Simulation summary

Al$_3$PSb$_2$ [P3m1] by DFT-r2SCAN → energy of formation -0.35 eV per atom
Ti$_3$Mo$_2$Zn [Cmmm] by SG4 (remark: doubtful: it includes the strain energy of another functional's geometry) → energy of formation -0.15 eV per atom
Pd3Si2 [R-3m] by DFT-HSE06 → energy of formation -0.49 eV per atom
CuAu$_3$F$_8$ [C2/m] by r2SCAN+rVV10 → energy of formation -1.17 eV per atom
V2Pd3 [I4/mmm] by DFT (LDA) → energy of formation -0.25 eV per atom
PbCd2Te3 [Imm2] by DFT-r2SCAN → energy of formation -0.45 eV per atom
RbLi5Bi2 [P3m1] by optB88-vdW → energy of formation -0.53 eV per atom
AgAl$_2$S$_3$I [Cm] by MACE-MPA-0 (machine-learned potential) → energy of formation -0.83 eV per atom
Ta$_2$Ge$_3$ [I4/mmm] by DFT (LDA) → energy of formation -0.15 eV per atom
ordered Na$_2$Al$_{0.5}$In$_{0.5}$I$_3$ [C2/m] by DFT-PBEsol (remark: doubtful: it relaxed to a cell whose proportions differ from the given one's by over 8%) → energy of formation -1.04 eV per atom
ordered PbS$_{0.6}$Se$_{0.4}$ [R-3m] by r2SCAN+rVV10 → energy of formation -0.71 eV per atom
ordered In$_{0.25}$Al$_{0.75}$P$_{0.75}$Sb$_{0.25}$ [P3m1] by DFT-HSE06 → energy of formation -0.45 eV per atom
Ti$_2$WAl$_3$ [P-3m1] by DFT-HSE06 (remark: doubtful: it includes the strain energy of another functional's geometry) → energy of formation -0.27 eV per atom
ordered In$_{0.5}$GaAl$_{0.5}$O$_3$ [P1] by r2SCAN+D3(BJ) → energy of formation -2.30 eV per atom
Mo2Ru3 [I4/mmm] by r2SCAN+SOC (remark: doubtful: it includes the strain energy of another functional's geometry) → energy of formation 0.23 eV per atom
rhombohedral YOCl by r2SCAN+D3(BJ)-ATM → energy of formation -3.50 eV per atom [experiment: YOCl (P4/nmm): formation enthalpy = -1005 kJ/mol (powder, 298 K, solution calorimetry in 4 N HCl)]
ordered NaLaS$_{0.5}$Se$_{1.5}$ [P3m1] by DFT-HSE06 → energy of formation -1.95 eV per atom
CaZnCuGe2 [I-4m2] by SevenNet-0 (machine-learned potential) → energy of formation -0.38 eV per atom
ordered Mg$_{0.5}$Zn$_{1.5}$Cu [P6/mmm] by DFT-HSE06 → energy of formation -0.10 eV per atom
IrCoSi$_2$ [P2$_1$] by rSCAN (remark: doubtful: it includes the strain energy of another functional's geometry) → energy of formation -0.51 eV per atom
Y3LiAl2 [P4/mmm] by DFT-PBEsol → energy of formation -0.29 eV per atom
SnSi$_5$ [I-4m2] by DFT-r2SCAN → energy of formation 0.10 eV per atom
Sr$_2$OsO$_6$ [P-3] by SevenNet-l3i5+D3(BJ) (machine-learned potential) → energy of formation -1.92 eV per atom
K2SrPb2Se4 [C2/m] by DFT (LDA) (remark: doubtful: it includes the strain energy of another functional's geometry) → energy of formation -1.01 eV per atom
LiIn2BiS2 [I-4m2] by LAK (remark: doubtful: it includes the strain energy of another functional's geometry) → energy of formation -0.75 eV per atom
ScHf$_5$ [P-62m] by OFR2 → energy of formation -0.01 eV per atom
ordered ZnSn$_{0.5}$Si$_{0.5}$As$_{1.5}$P$_{0.5}$ [P1] by DFT-r2SCAN → energy of formation -0.28 eV per atom
MgCd2InPd6Si2 [R3m] by revTPSS (remark: doubtful: it includes the strain energy of another functional's geometry) → energy of formation -0.54 eV per atom
ScCuSe$_2$ [R-3m] by RPA@r2SCAN → energy of formation -1.20 eV per atom
ordered Al$_2$Zr$_{0.5}$Ti$_{0.5}$O$_5$ [Amm2] by r2SCAN+D3(BJ)-ATM → energy of formation -3.35 eV per atom
Ta$_2$Au [P4/nmm] by MACE-MPA-0 (machine-learned potential) → energy of formation -0.11 eV per atom
BaK$_2$HfSe$_3$S [P1] by AM05 (remark: doubtful: it includes the strain energy of another functional's geometry) → energy of formation -1.47 eV per atom